DFT results

compound; symmetry; method; mean atomic volume [Å³ per atom]; observed
Zn2Te3O8; C2/c; r²SCANh; 14.7; volume = 14.82 Å³/atom (diffraction)
hexagonal CeGaNi; P-62m, No. 189; r2SCAN; 17.9; -
orthorhombic Co2FeTm2; Immm, No. 71; r2SCAN; 17.1; -
monoclinic Ca3Ga2N4; C2/c, No. 15; r2SCAN; 13.6; -
tetragonal HoRbTe4; P4/nbm, No. 125; r²SCAN+U; 35.7; -
orthorhombic B4O7Sr; Pmn21, No. 31; r²SCAN0; 8.2; volume = 8.37 Å³/atom (diffraction)
orthorhombic O6SnTi2; Pnnm, No. 58; r²SCANh; 10.9; -
orthorhombic Ba2O4Si; -; r2SCAN; 16.0; volume = 15.84 Å³/atom (diffraction)
monoclinic Ag2GeHgS3Te; Cm, No. 8; r²SCAN+rVV10; 24.4; -
tetragonal Ga4Sm9; I4/m, No. 87; r2SCAN; 27.8; volume = 27.86 Å³/atom (diffraction)
tetragonal NiV; P4/mmm, No. 123; r2SCAN; 11.6; -
CuCoBr4; I-4; r2SCAN; 29.9; -